- BiLuO3 in R3c: r2SCAN (remark: without LO-TO splitting) highest Γ-point phonon frequency 633 cm^-1
- ordered Ta0.5Nb2.5Ru in I4/mmm: PET-OMat-S (machine-learned potential) (remark: without LO-TO splitting) highest Γ-point phonon frequency 236 cm^-1
- ZrMoSe4 in C2/m: rVV10 (remark: without LO-TO splitting) highest Γ-point phonon frequency 262 cm^-1
- AuPS2 in Pm, ε_biax = -1% in the (100) plane: HSE06+D3 (remark: without LO-TO splitting) highest Γ-point phonon frequency 615 cm^-1
- ordered Cd0.2Mg0.6Zn0.2S0.4Te0.6 in Cm: PBEsol (remark: without LO-TO splitting) highest Γ-point phonon frequency 344 cm^-1
- Sr3SSe2 in P-3m1, +1% uniaxial strain along [1-100], other dimensions held: r2SCAN (remark: without LO-TO splitting) highest Γ-point phonon frequency 232 cm^-1
- CsCo2P2 in I4/mmm, uniaxially strained by +1.6% along [001]: PET-OMat-S (machine-learned potential) (remark: without LO-TO splitting) highest Γ-point phonon frequency 378 cm^-1
- ordered Mg0.6Zn0.4Te in I-4m2: PBEsol (remark: without LO-TO splitting) highest Γ-point phonon frequency 294 cm^-1
- Hf2GaC in R-3m, uniaxially strained by -0.75% along [11-20]: r2SCAN (remark: without LO-TO splitting) highest Γ-point phonon frequency 600 cm^-1
- ordered TaAs0.5P0.5 in Imm2: SevenNet-0 (machine-learned potential) (remark: without LO-TO splitting) highest Γ-point phonon frequency 332 cm^-1
- BiTeF in R-3m: r2SCAN (remark: without LO-TO splitting) highest Γ-point phonon frequency 381 cm^-1
- CsKTe in P4_2/mmc: PBEsol+D3(BJ) (remark: without LO-TO splitting) highest Γ-point phonon frequency 114 cm^-1
- palmierite-type Ba3P2O8: PBEsol (remark: without LO-TO splitting) highest Γ-point phonon frequency 1021 cm^-1 [lab value: highest zone-centre phonon 1043 cm⁻¹ (powder, Raman)]
- Ti2InB6 in R-3m: HSE06 (remark: without LO-TO splitting) highest Γ-point phonon frequency 918 cm^-1
- ordered PrZnAl2Si0.5Ge0.5 in Amm2: PET-OMat-S (machine-learned potential) (remark: without LO-TO splitting) highest Γ-point phonon frequency 327 cm^-1
- Rb2AuI in R-3m: SevenNet-l3i5 (machine-learned potential) (remark: without LO-TO splitting) highest Γ-point phonon frequency 79 cm^-1
- AlN in P42/mnm, at 12 GPa: r2SCAN (remark: without LO-TO splitting) highest Γ-point phonon frequency 882 cm^-1 [lab value: AlN (F-43m): highest zone-centre phonon 646 cm⁻¹ (film, infrared spectroscopic ellipsometry)]
- B2 NiAl in Pm-3m, +6.75% [001]/[110] shear strain: HSE06 (remark: without LO-TO splitting) highest Γ-point phonon frequency 339 cm^-1
- ZrNbGa2Sb2 in P4mm: HSE06 (remark: without LO-TO splitting) highest Γ-point phonon frequency 218 cm^-1
- MgSc2Pd3 in P4/mmm, uniaxially strained by +2.4% along [110]: r2SCAN (remark: without LO-TO splitting) highest Γ-point phonon frequency 283 cm^-1
- Ir2MnAl in P4/mmm: HSE06 (remark: without LO-TO splitting) highest Γ-point phonon frequency 378 cm^-1
- Ga3BP4 in P-4m2: optB88-vdW (remark: without LO-TO splitting) highest Γ-point phonon frequency 622 cm^-1
- NbNiAg in P63/mmc: r2SCAN (remark: without LO-TO splitting) highest Γ-point phonon frequency 240 cm^-1
- Bi4As2S3 in P-3m1: rVV10 (remark: without LO-TO splitting) highest Γ-point phonon frequency 227 cm^-1